Compound & Symmetry & Case & Theory & Remark & Result & lab value \\
\hline
As2Te2Se & R-3m & - & strained cells' levels (r2SCAN, without spin-orbit coupling) & - & deformation potential constant E$_{1}$ for electrons 4.5 eV & - \\
CuZn2(AsO4)2 & P-1 & - & DFT-HSE06 & without scattering by spins & 300 K lattice thermal conductivity (LTC) along a from the Peierls–Boltzmann equation using HSE06 7.12 W/(m K); κ$_{L}$ along b at 300 K (BTE, HSE06) 5.96 W/(m K); lattice part of the thermal conductivity parallel to c at 300 K (Boltzmann transport theory, HSE06 hybrid DFT) 3.84 W/(m K); directionally averaged lattice thermal conductivity κ$_{L}$ of the isotopically pure crystal at 300 K from the HSE06 phonon BTE 5.56 W/(m K); maximum directional lattice thermal conductivity κ$_{lat}$ at T = 300 K (BTE with HSE06 force constants) 7.30 W/(m K) & - \\
Nd-Ir-Ag compound Nd$_{2}$IrAg & P2$_{1}$/m & - & DFT-PBEsol & - & volume per atom 23.9 Å^3/atom & - \\
Cu$_{2}$MgO$_{3}$ (copper magnesium oxide) & Pmmn & - & r2SCAN+U & - & net spin moment 0.00 μB per atom & - \\
Y$_{4}$GeTe$_{3}$ & Cmmm & - & DFT-r2SCAN & - & crystal density 5.89 g/cm3; energy relative to competing phases 4 meV per atom; cohesive energy per atom 4.92 eV per atom; electronic density of states at the Fermi level N(E$_{F}$) 0.38 per eV per atom & - \\
NaZn$_{2}$GaSe$_{4}$ (sodium zinc gallium selenide) & I$\bar{4}$2m & - & DFT-r2SCAN & - & electron Fröhlich coupling constant α 0.53; Fröhlich polaron binding energy for electrons 15.5 meV; Fröhlich polaron mass for electrons 0.173 mₑ; Fröhlich α$_{h}$ 1.04; E$_{b}$ of the large hole polaron 30.6 meV; mode-averaged longitudinal polar-optical phonon energy 29 meV & - \\
Mg$_{2}$Cd$_{3}$SeS$_{4}$ & I$\bar{4}$m2 & temperature: 300, mass of: Cd, mass: 65.4 & Boltzmann equation in r2SCAN, with Cd's mass set to 65.4 & - & off-diagonal share of the phonon thermal conductivity at 300 K from r2SCAN Boltzmann transport with one atomic species assigned a different mass 1.43 %; r2SCAN BTE 4ph share of heat-carrying phonon scattering at T = 300 K with mass substitution on one element 22.8 %; mean free path Λ$_{50}$ at which the normalized cumulative κ$_{lat}$ reaches 0.5 (r²SCAN BTE, one element's mass modified, T = 300 K) 91.7 nm; κ$_{ph}$,a (300 K, r2SCAN BTE, modified mass for one atomic species) 10.98 W/(m K); κ$_{L}$ along b at 300 K (r2SCAN, phonon BTE, modified mass for one element) 10.98 W/(m K); c-axis lattice thermal conductivity at 300 K from the Boltzmann transport equation in r2SCAN with the atomic mass of one element altered 7.76 W/(m K) & - \\
CrB-type HfAl & - & - & DFT-r2SCAN & - & net spin moment 0.00 μB per atom & - \\
Cu$_{2}$ZnSiTeSe$_{3}$ & Cm & - & r2SCAN's bands fitted to HSE06's (with spin-orbit coupling) & - & electronic band gap used (HSE06 hybrid functional, spin-orbit effects included) 1.31 eV & - \\
MgNb2O6 & Pbcn & - & DFT-HSE06 & - & net spin moment 0.00 μB per atom & - \\
Ga$_{4}$SnSb$_{2}$Se & I$\bar{4}$2m & - & strained cells' levels (r2SCAN, without spin-orbit coupling) & - & valence-band deformation potential 1.7 eV & - \\
strontium zinc tungstate & P2$_{1}$/c & temperature: 300 & DFT-HSE06 & - & maximum directional lattice thermal conductivity κ$_{lat}$ at T = 300 K (BTE with HSE06 force constants) 2.87 W/(m K); directionally averaged lattice thermal conductivity κ$_{L}$ of the isotopically pure crystal at 300 K from the HSE06 phonon BTE 2.69 W/(m K); 4-phonon scattering normalised by total scattering for heat-transporting modes at 300 K (phonon Boltzmann equation, HSE06 hybrid DFT) 10.5 %; phonon mean-free-path at a normalised accumulated thermal conductivity of 0.5 at 300 K (Peierls–Boltzmann equation, HSE06) 10.6 nm; 300 K lattice thermal conductivity (LTC) along a from the Peierls–Boltzmann equation using HSE06 2.80 W/(m K); κ$_{L}$ along b at 300 K (BTE, HSE06) 2.46 W/(m K) & - \\
MnPdGe (manganese palladium germanide) & P$\bar{6}$2m & - & DFT-r2SCAN & - & volume per atom 15.4 Å^3/atom & volume = 15.17 Å³/atom (diffraction) \\
Hg$_{2}$Cd$_{2}$ZnTe$_{5}$ (mercury cadmium zinc telluride) & C2 & (101) surface & r2SCAN+rVV10 & - & specific surface energy 0.34 J/m^2 & - \\
Th-Cu-Sn compound Th$_{2}$Cu$_{2}$Sn & Cmmm & - & r2SCAN+rVV10 & - & intermediate principal plasma energy normalized to the largest 0.78; flat-surface solar absorptance 40 %; visible light transmittance of a film 200 nm thick 0.00 %; −Re(ε)/Im(ε) at a wavelength of 555 nm 0.17; R(555 nm) 59 %; ΔR between polarizations at 555 nm 3 points & - \\
La$_{4}$Ti$_{3}$O$_{12}$ (lanthanum titanium oxide) & R$\bar{3}$ & - & DFT-PBEsol & - & bulk modulus 165 GPa & - \\